* cubic Ca3Fe2Si3O12 (Ia-3d): vdW-DF3-opt2 C33 263 GPa, C44 75.7 GPa, C66 75.7 GPa [expt.: C44 85 GPa (andradite, garnet, single crystal, 298 K, 96 mol% andradite)]
* cubic potassium fluoride (Fm-3m): r2SCAN+D4 C33 79.8 GPa, C44 12.2 GPa, C66 12.2 GPa [expt.: C44 12.5 GPa (rocksalt)]
* orthorhombic iron(III) oxychloride (Pmmn): rVV10 C33 38.9 GPa, C44 14.2 GPa, C66 45.3 GPa
* orthorhombic molybdenum boron carbide (Cmcm): SCAN C33 599 GPa, C44 172 GPa, C66 182 GPa
* RbCaF3 (Pm-3m): revPBE+D3 C33 98.0 GPa, C44 20.0 GPa, C66 20.0 GPa
* cubic zirconium dodecaboride (Fm-3m): revPBE C33 424 GPa, C44 248 GPa, C66 248 GPa [expt.: C44 265 GPa (low-temperature measurement)]
* PbF2 (Fm-3m): HSE06 C33 110 GPa, C44 22.7 GPa, C66 22.7 GPa [expt.: C44 24.54 GPa (fluorite, single crystal)]
* strontianite (SrCO3) (Pnma): rev-vdW-DF2 C33 104 GPa, C44 37.2 GPa, C66 26.7 GPa
* rock-salt tantalum(IV) carbide (Fm-3m): HSEsol C33 839 GPa, C44 205 GPa, C66 205 GPa [expt.: C44 190 GPa (B1, single crystal, neutron data)]
* Mn2SiO4 (Pnma): r2SCAN+rVV10 C33 260 GPa, C44 51.1 GPa, C66 42.1 GPa
* MgCr2O4 (Cmcm): r2SCAN+D4 C33 393 GPa, C44 134 GPa, C66 135 GPa
* MnP-type cobalt monophosphide: RPBE C33 305 GPa, C44 109 GPa, C66 108 GPa
* cadmium silicon diphosphide chalcopyrite: BEEF-vdW C33 97.1 GPa, C44 53.4 GPa, C66 48.6 GPa
* hexagonal pentatitanium trisilicide (P63/mcm): PBE0 C33 320 GPa, C44 114 GPa, C66 95.1 GPa [expt.: C33 268 GPa (hexagonal Ti5Si3, 298 K), C44 93 GPa (hexagonal Ti5Si3, 298 K), C66 89.3 GPa (single crystal, rectangular parallelepiped resonance)]
* zinc aluminate spinel (Fd-3m): SCAN C33 312 GPa, C44 150 GPa, C66 150 GPa [expt.: C44 139 GPa (spinel, single crystal, 298 K, Brillouin scattering)]
* CaB6 (Pm-3m): rVV10 C33 434 GPa, C44 41.7 GPa, C66 41.7 GPa
* w-indium mononitride: r2SCAN+rVV10 C33 229 GPa, C44 49.8 GPa, C66 55.5 GPa [expt.: InN (P63mc): C33 265 GPa (film, grazing-incidence inelastic x-ray scattering), C44 55 GPa (film, grazing-incidence inelastic x-ray scattering), C66 58 GPa (film, grazing-incidence inelastic x-ray scattering)]
* L12 Zr3Al: PBE0 C33 167 GPa, C44 73.1 GPa, C66 73.1 GPa
* rock-salt BaSe (Fm-3m): rVV10 C33 90.4 GPa, C44 15.1 GPa, C66 15.1 GPa
* Ta4AlC3 MAX phase: revPBE+D3 C33 454 GPa, C44 162 GPa, C66 177 GPa
* α-caesium chloride (Pm-3m): rVV10 C33 40.5 GPa, C44 11.1 GPa, C66 11.1 GPa [expt.: C44 8 GPa (single crystal, 293 K, ultrasonic)]
* Be2C (Fm-3m): vdW-DF-cx C33 567 GPa, C44 204 GPa, C66 204 GPa
* marcasite-type iron diselenide: BEEF-vdW C33 215 GPa, C44 66.9 GPa, C66 102 GPa
* rock-salt calcium monoselenide (Fm-3m): LAK C33 115 GPa, C44 31.0 GPa, C66 31.0 GPa
* hexagonal Bi2Ge3O9 (P63/m): BEEF-vdW C33 59.8 GPa, C44 24.5 GPa, C66 37.9 GPa
* LuNi2B2C (I4/mmm): vdW-DF-cx C33 320 GPa, C44 57.4 GPa, C66 151 GPa [expt.: C33 306.8 GPa (77 K, ultrasonic phase method), C44 59.7 GPa (77 K, ultrasonic phase method), C66 157.1 GPa (77 K, ultrasonic phase method)]
* corundum-type V2O3 (R-3c): BEEF-vdW C33 323 GPa, C44 119 GPa, C66 81.1 GPa [expt.: C33 336 GPa (high-temperature metallic phase, 273 K), C44 80 GPa (high-temperature metallic phase, 273 K)]
* cubic scandium sesquioxide: RPBE C33 252 GPa, C44 79.4 GPa, C66 79.4 GPa
* orthorhombic lanthanum gallium oxide (Pnma): AM05 C33 305 GPa, C44 92.7 GPa, C66 96.6 GPa
* hcp elemental cadmium: SCAN C33 43.7 GPa, C44 17.2 GPa, C66 42.8 GPa [expt.: C33 51.3 GPa (hexagonal, single crystal, 293 K, isothermal), C44 18.5 GPa (hcp, single crystal), C66 37.4 GPa (hcp, single crystal, 298 K)]
* wolframite indium orthotantalate (P2/c): r2SCAN C33 314 GPa, C44 79.5 GPa, C66 75.1 GPa
* rock-salt SnTe (Fm-3m): BLYP C33 86.1 GPa, C44 16.3 GPa, C66 16.3 GPa [expt.: C44 9.7 GPa (single crystal)]